Computed values

Q: What does r2SCAN+D4 give for a neutral vacant Ga site in orthorhombic CsGaH4 [Pnma] (cell size N_atoms = 48)?
A: The total spin moment per cell is 1 μ_B and the largest atomic spin magnetic moment is 0.015 μ_B.

Task: estimate the GGA-PBEsol result for a substitutional Te impurity at the Sb site in hexagonal CsSnSb [P6_3mc] (1 out of 8) (remark: doubtful: the moment doesn't fit the electron count, so bands are partly filled on this k-mesh).
Answer: calculated occupied-unoccupied gap 0.000 eV

Q: What does GGA-PBEsol give for the (100) face of tetragonal LaYBi [P4/nmm] (d_slab = 9.2 Å)?
A: The electron work function is 3.18 eV.

Task: estimate the HSE06 hybrid DFT result for Sn2Ge5Si5 [P-4m2].
Answer: calculated width of the largest electronic gap close to EF 0.840 eV and calculated occupied-unoccupied gap 0.840 eV

Q: What does EAM (force field) give for monoclinic WPd3Au [Cm]?
A: The compression modulus is 158 GPa.

Task: estimate the SevenNet-0 (machine-learned potential) result for a neutral vacant Hf site (site 1 of 3) in tetragonal Hf3ZrC2N2 [P4mm] (32-atom simulation cell, with respect to the elemental phases).
Answer: formation enthalpy 5.90 eV

Task: estimate the SevenNet-l3i5 (machine-learned potential) result for a substitutional O impurity at the N site in tetragonal Ga4NAs2Sb [I-42m] (1 out of 4).
Answer: substitution energy E_sub -2.03 eV

Task: estimate the r2SCAN meta-GGA result for a substitutional Ca impurity at the Ba site in rhombohedral BaOsF6 [R-3m] (1 out of 4).
Answer: total spin moment per cell 8 μ_B and largest atomic spin magnetic moment 1.208 μ_B

Q: What does HSE06 hybrid DFT give for a substitutional P impurity at the Zn site in ZnTe (1 out of 16) (remark: doubtful: the cell's symmetry or starting geometry may have kept it from a lower structure)?
A: The calculated width of the largest electronic gap close to EF is 0.712 eV and the calculated occupied-unoccupied gap is 0.244 eV.
In the lab, undoped ZnTe (F-43m) shows a band gap of 2.26 eV.

Task: estimate the HSE06 hybrid DFT result for a neutral P self-interstitial in orthorhombic In5GaP6 [C222] (cell size N_atoms = 24).
Answer: calculated width of the largest electronic gap close to EF 0.869 eV and calculated occupied-unoccupied gap 0.000 eV

Task: estimate the r2SCAN meta-GGA result for a neutral vacant vanadium site in monoclinic SrV2O5 [P2_1/m] (cell size N_atoms = 32) (remark: doubtful: the run may have ended in a false, metastable or unconverged electronic or spin state).
Answer: total spin moment per cell 3 μ_B and largest atomic spin magnetic moment 0.733 μ_B

Q: What does v2-sregTM give for Co substituting for Fe (next to 8 Fe and 4 Ni) in MnFe6Pt2Ni [P4mm] (16.7% Co)?
A: The DOS within ~0.4 eV of EF is 0.859 states/eV per atom, the spin polarisation in the vicinity of the Fermi level is -27.58 %, the total spin moment per cell is 17.04 μ_B and the largest atomic spin magnetic moment is 2.947 μ_B.

Q: What does r2SCAN meta-GGA give for a substitutional Fe impurity at the W site in tetragonal W2B [I4/mcm] (6.25% Fe-doped)?
A: The DOS within ~0.4 eV of EF is 0.477 states/eV per atom, the spin polarisation in the vicinity of the Fermi level is -5.80 %, the total spin moment per cell is 2.135 μ_B and the largest atomic spin magnetic moment is 2.463 μ_B.

Q: What does r2SCAN meta-GGA give for a neutral vacant S site in rhombohedral RbLaS2 [R-3m] (cell size N_atoms = 28) (remark: doubtful: the moment doesn't fit the electron count, so bands are partly filled on this k-mesh)?
A: The total spin moment per cell is 0.750 μ_B and the largest atomic spin magnetic moment is 0.040 μ_B.

Task: estimate the GGA-PBEsol result for Mn3Sn [P63/mmc].
Answer: V/N 13.2 Å3/atom

Task: estimate the TM result for a substitutional Ga impurity at the Be site (next to 10 Be, 1 Ni and 3 Zn) in rhombohedral Be6NiZn [R-3m] (1 out of 24) (remark: doubtful: it includes the strain energy of another functional's geometry).
Answer: substitution energy E_sub 0.66 eV

Task: estimate the GGA-PBEsol result for SrMnZrN3 [P21/m].
Answer: V/N 14.4 Å3/atom

Q: What does DFT-LDA give for a (001) slab of AuIn (film thickness ~13 Å) (remark: doubtful)?
A: The DOS within ~0.2 eV of EF is 0.365 states/eV per atom.

Q: What does HSE06 hybrid DFT give for the (001) face of monoclinic AgAuTe [C2/m] (d_slab = 16.7 Å) (remark: doubtful: it includes the strain energy of another functional's geometry)?
A: The surface formation energy is 0.21 J m-2.

Task: estimate the GGA-PBEsol result for the (001) face of tetragonal FeAlGe [P4/nmm] (d_slab = 10.9 Å).
Answer: surface formation energy 1.53 J m-2

Task: estimate the r2SCAN meta-GGA result for the (100) face of monoclinic TiV6Mn2 [C2/m] (d_slab = 13.2 Å).
Answer: mean nearest-neighbour distance 2.428 Å, slab thickness between the outermost nuclei 11.88 Å and closest atom–atom distance 2.224 Å

Task: estimate the DFT-LDA result for the (100) face of tetragonal CoTi2Si2 [P4/mbm] (d_slab = 11.8 Å).
Answer: electron work function 3.99 eV

Q: What does HSE06 hybrid DFT give for trigonal Zr2Pd3NiAl2 [P3m1] (remark: doubtful: it includes the strain energy of another functional's geometry)?
A: The formation energy from the elements is -0.89 eV/atom.

Q: What does HSE06 hybrid DFT give for a neutral Au vacancy (next to 1 Ag and 6 Ba) in Ba6PdAu2Ag [R3] (30-atom cell, from the pure elements) (remark: doubtful: it includes the strain energy of another functional's geometry)?
A: The formation enthalpy is 1.41 eV.